{"compound": "AlGaO3", "space_group": "R3c, No. 161", "system": "+3.6% (0001) biaxial strain, out-of-plane dimension fixed", "method": "r²SCAN", "lowest optical phonon at the zone centre (negative if imaginary) [cm⁻¹]": 170.5, "mean electronic relative permittivity": 3.681, "long-wavelength refractive index (mean over directions)": 1.919, "birefringence (extraordinary less ordinary index)": -0.050}
{"compound": "ordered AuAl1.25Ga0.75", "space_group": "P-42m, No. 111", "system": "ordering with P-42m symmetry, 42% of pairs unlike", "method": "PBE", "density [g/cm³]": 8.269, "mean distance to the nearest neighbour [Å]": 2.623, "lattice constant a [Å]": 6.123, "lattice constant c [Å]": 6.064}
{"compound": "YCl3", "system": "sheet, +1.5% biaxial strain in its plane", "method": "PET-OMAD-S (machine-learned potential)", "remark": "without LO-TO splitting", "highest zone-center phonon [cm⁻¹]": 294}
{"compound": "VTaC2", "space_group": "P4/mmm, No. 123", "method": "PBE", "density of states within about 0.2 eV of the Fermi level [states/eV per atom]": 0.511, "mean Fermi velocity [10⁵ m/s]": 5.123, "shear modulus (Hill average) [GPa]": 214.1, "Young's modulus (Hill average) [GPa]": 521.5, "elastic constant C11 [GPa]": 587.8, "elastic constant C12 [GPa]": 220.3}
{"compound": "ordered TiS1.5Te0.5", "space_group": "P3m1, No. 156", "system": "under biaxial strain of +2% in the (0001) plane", "method": "PBE+D3(BJ)", "strain normal to the (0001) plane [%]": -1.250}
{"compound": "AuCuSn2", "space_group": "R-3", "system": "+2% biaxial strain in the (0001) plane", "method": "PW91", "density of states within about 0.4 eV of the Fermi level [states/eV per atom]": 0.369, "energy relative to the unstrained cell [meV/atom]": 5.957, "mean in-plane stress, positive in tension [GPa]": 2.173}
{"compound": "HfZr2TiO8", "space_group": "Pm", "system": "+3.6% uniaxial strain along [100], other dimensions held", "method": "PBEsol", "electron effective mass [electron masses]": 1.21}
{"compound": "ordered Zr0.5Ti0.5O2", "space_group": "P-4m2, No. 115", "system": "under 2 GPa", "method": "PET-MAD-S 1.6 (machine-learned potential)", "volume [Å³ per atom]": 10.5}
{"compound": "CoPdNi", "space_group": "P3m1, No. 156", "method": "PBE", "Drude plasma energy (along c) [eV]": 5.400, "resistivity times mean free path, ρλ (mean over directions) [10⁻¹⁶ Ω m²]": 6.154, "resistivity times mean free path, ρλ (in the basal plane) [10⁻¹⁶ Ω m²]": 5.241, "resistivity times mean free path, ρλ (along c) [10⁻¹⁶ Ω m²]": 9.448}
{"compound": "InGaAl2P4", "space_group": "Pm, No. 6", "method": "MACE-MPA-0 (machine-learned potential)", "volume [Å³ per atom]": 22.2}
{"compound": "trigonal Te", "space_group": "P3121", "method": "PET-OMAD-S+D3(BJ) (machine-learned potential)", "remark": "doubtful", "volume [Å³ per atom]": 29.7, "measured": "volume = 34.00 Å³/atom (diffraction)"}
{"compound": "Zn3InScO6", "space_group": "R3m, No. 160", "system": "ε_[11-20] = +3%, uniaxial", "method": "r²SCAN", "mean transverse strain [%]": -1.152}